Computed values

In2NAs (P3m1), (11-20) facet, 3.9 Å thick film
functional: AM05
calculated direct band gap: 1.575 eV

MgGeN2 (P3m1), (11-20) facet, 9.6 Å thick film
functional: HSE06@PBE
calculated direct band gap: 1.985 eV
measured: MgGeN2 (Pna21): band gap 4.28 eV (film, optical transmittance)

scandium indium aluminum nitride Sc2InAlN4 (C2/m), (010) facet, 7.9 Å thick film
functional: DFT-PBEsol
calculated direct band gap: 0.661 eV

GeBi2Te4 (R3m), nanosheet, 1 layer thick
functional: DFT-HSE06
calculated direct band gap: 0.892 eV
measured: bulk GeBi2Te4 (R-3m): band gap 0.2 eV

Na4ZrCO6 (C2)
functional: PBE0@PBE
calculated direct band gap: 5.927 eV

BiSbTe3 (R3m), nanosheet, 2L
functional: PBE+D3
calculated direct band gap: 0.459 eV

magnesium indium aluminum oxide MgInAlO4 (R3m), (11-20) facet, 6.6 Å thick film
functional: PBE0
calculated direct band gap: 4.077 eV

Ca2SeTe (R-3m), (11-20) surface, 6.5 Å film
functional: DFT (LDA)
calculated direct band gap: 0.969 eV

zirconium tin sulfide ZrSnS4 (P2/m), nanosheet, 3L
functional: r2SCAN+rVV10
calculated direct band gap: 1.216 eV

yttrium scandium indium nitride YSc2InN4 (I4/mmm), (100) facet, 11.6 Å thick film
functional: DFT (LDA)
calculated direct band gap: 0.892 eV

ordered Si1.5Ge0.5C (Cc)
functional: HSEsol
remark: doubtful: the step to a band edge, which was taken from another method's bands, may not hold here
calculated direct band gap: 0.724 eV

Ba2OS (R-3m), (11-20) facet, 8.3 Å thick film
functional: WC
calculated direct band gap: 2.411 eV

CdZnTe2 (R3m), (11-20) surface, 6.6 Å film
functional: DFT-PBEsol
calculated direct band gap: 1.645 eV

gold oxide Au2O3 (Fdd2)
functional: HSE06@PBE
calculated direct band gap: 2.778 eV

ordered Ge0.5Si0.5O2 (C222_1), (110) facet, 10.2 Å thick film
functional: DFT-HSE06
remark: doubtful: a label or description may not fit the structure that was computed
calculated direct band gap: 5.780 eV

WSeTe (Pm), nanosheet, 1 layer thick
functional: HSE06@PBE
calculated direct band gap: 1.716 eV